crystal, symmetry, functional, remark, result, experimental value
AgAs2Na5, "P63/mmc, #194", r2SCAN+rVV10, -, band gap pressure coefficient 94.3 meV/GPa; theoretical volumetric deformation potential of the energy gap -2.62 eV; theoretical logarithmic volume derivative of the minimum direct bandgap -2.62 eV; bulk modulus 27.8 GPa, -
BO4SrY, "Pnma, #62", DFT (r2SCAN), -, band gap pressure coefficient 43.0 meV/GPa; theoretical volumetric deformation potential of the energy gap -4.36 eV; bulk modulus 101 GPa, -
TiSnO3, P21/m, r2SCAN+rVV10, -, band gap pressure coefficient -54.6 meV/GPa; theoretical volumetric deformation potential of the energy gap 2.56 eV; theoretical logarithmic volume derivative of the minimum direct bandgap 1.49 eV; bulk modulus 46.8 GPa, TiSnO3 (R-3): bulk modulus 23 GPa (synchrotron powder diffraction in a diamond anvil cell to 19 GPa)
AgF6In, "R-3, #148", DFT (r2SCAN), -, band gap pressure coefficient 36.4 meV/GPa; theoretical volumetric deformation potential of the energy gap -1.06 eV; theoretical logarithmic volume derivative of the minimum direct bandgap -1.39 eV; d ln μ/d ln V of the magnetic moment μ -0.11; bulk modulus 29.0 GPa, -
H8KN4Y, "C2/c, #15", DFT (r2SCAN), -, band gap pressure coefficient 186 meV/GPa; theoretical volumetric deformation potential of the energy gap -3.22 eV; theoretical logarithmic volume derivative of the minimum direct bandgap -2.72 eV; bulk modulus 17.3 GPa, -
B2GeO6V, "R-3, #148", r2SCAN+U, -, band gap pressure coefficient -10.0 meV/GPa; theoretical volumetric deformation potential of the energy gap 1.71 eV; theoretical logarithmic volume derivative of the minimum direct bandgap 1.45 eV; d ln μ/d ln V of the magnetic moment μ 0.07; bulk modulus 170 GPa, -
BaCa2Se4Zn, "Cmcm, #63", r2SCAN+rVV10, -, band gap pressure coefficient -34.8 meV/GPa; theoretical volumetric deformation potential of the energy gap 1.68 eV; theoretical logarithmic volume derivative of the minimum direct bandgap 1.46 eV; bulk modulus 48.2 GPa, -
MnS6Ta2, "C2/m, #12", r2SCAN+rVV10, -, band gap pressure coefficient -3.4 meV/GPa; theoretical volumetric deformation potential of the energy gap 0.11 eV; theoretical logarithmic volume derivative of the minimum direct bandgap 0.52 eV; d ln μ/d ln V of the magnetic moment μ 0.17; bulk modulus 32.4 GPa, -
barium aluminum borate difluoride, "P-62c, #190", DFT (r2SCAN), -, band gap pressure coefficient 111 meV/GPa; theoretical volumetric deformation potential of the energy gap -8.26 eV; theoretical logarithmic volume derivative of the minimum direct bandgap -7.39 eV; bulk modulus 74.5 GPa, -
In2O6VZn, "P1, #1", r2SCAN+U, -, band gap pressure coefficient -27.8 meV/GPa; theoretical volumetric deformation potential of the energy gap 3.37 eV; theoretical logarithmic volume derivative of the minimum direct bandgap 2.99 eV; d ln μ/d ln V of the magnetic moment μ 0.37; bulk modulus 121 GPa, -
C16H20Br4CdN6O8, "P-1, #2", r2SCAN+rVV10, -, band gap pressure coefficient 27.2 meV/GPa; theoretical volumetric deformation potential of the energy gap -0.44 eV; theoretical logarithmic volume derivative of the minimum direct bandgap -0.44 eV; bulk modulus 16.0 GPa, -
PtSe, "P42/mmc, #131", DFT (r2SCAN), -, band gap pressure coefficient 9.6 meV/GPa; theoretical volumetric deformation potential of the energy gap -1.06 eV; theoretical logarithmic volume derivative of the minimum direct bandgap -2.14 eV; bulk modulus 110 GPa, -
C-type promethium sesquioxide, -, DFT (r2SCAN), 4f levels left out, band gap pressure coefficient 24.7 meV/GPa; theoretical volumetric deformation potential of the energy gap -3.40 eV; theoretical logarithmic volume derivative of the minimum direct bandgap -3.71 eV; bulk modulus 137 GPa, -
K3Sb(NO3)3F3, Cmc21, DFT (r2SCAN), -, band gap pressure coefficient -59.8 meV/GPa; theoretical volumetric deformation potential of the energy gap 1.12 eV; bulk modulus 18.7 GPa, -
C8H8Br2N2O3, Cc, r2SCAN+rVV10, -, band gap pressure coefficient -111 meV/GPa; theoretical volumetric deformation potential of the energy gap 1.56 eV; theoretical logarithmic volume derivative of the minimum direct bandgap 1.43 eV; bulk modulus 14.1 GPa, -
BaP10, Cmc21, DFT (r2SCAN), -, band gap pressure coefficient -108 meV/GPa; theoretical volumetric deformation potential of the energy gap 2.78 eV; theoretical logarithmic volume derivative of the minimum direct bandgap -0.30 eV; bulk modulus 25.8 GPa, -
SnGe2Te2Se, Cmc21, r2SCAN+rVV10, -, band gap pressure coefficient -212 meV/GPa; theoretical volumetric deformation potential of the energy gap 3.13 eV; theoretical logarithmic volume derivative of the minimum direct bandgap 2.43 eV; bulk modulus 14.7 GPa, -
AuLi3S2, "Ibam, #72", DFT (r2SCAN), -, band gap pressure coefficient -77.0 meV/GPa; theoretical volumetric deformation potential of the energy gap 3.24 eV; theoretical logarithmic volume derivative of the minimum direct bandgap 3.36 eV; bulk modulus 42.1 GPa, -
As2Se2S, R-3m, r2SCAN+rVV10, -, band gap pressure coefficient -128 meV/GPa; theoretical volumetric deformation potential of the energy gap 4.44 eV; theoretical logarithmic volume derivative of the minimum direct bandgap 4.44 eV; bulk modulus 34.7 GPa, -
Ge2O3S2Sr, "P21/c, #14", DFT (r2SCAN), -, band gap pressure coefficient 57.9 meV/GPa; theoretical volumetric deformation potential of the energy gap -2.39 eV; theoretical logarithmic volume derivative of the minimum direct bandgap -2.37 eV; bulk modulus 41.3 GPa, -
Na3TiCl6, P21/c, r2SCAN+U, -, band gap pressure coefficient -21.2 meV/GPa; theoretical volumetric deformation potential of the energy gap 0.53 eV; theoretical logarithmic volume derivative of the minimum direct bandgap 0.41 eV; d ln μ/d ln V of the magnetic moment μ 0.05; bulk modulus 24.9 GPa, -
Tl2CuAsO4, P21, DFT (r2SCAN), -, band gap pressure coefficient -48.6 meV/GPa; theoretical volumetric deformation potential of the energy gap 0.99 eV; theoretical logarithmic volume derivative of the minimum direct bandgap 1.13 eV; bulk modulus 20.5 GPa, -
Cu2FeGeS4, "I-4, #82", DFT (r2SCAN), -, band gap pressure coefficient 5.6 meV/GPa; theoretical volumetric deformation potential of the energy gap -0.45 eV; theoretical logarithmic volume derivative of the minimum direct bandgap 0.51 eV; d ln μ/d ln V of the magnetic moment μ 0.20; bulk modulus 81.2 GPa, -
molybdic oxide, "P6/mmm, #191", DFT (r2SCAN), -, band gap pressure coefficient 4.4 meV/GPa; theoretical volumetric deformation potential of the energy gap -0.77 eV; theoretical logarithmic volume derivative of the minimum direct bandgap -1.82 eV; bulk modulus 176 GPa, -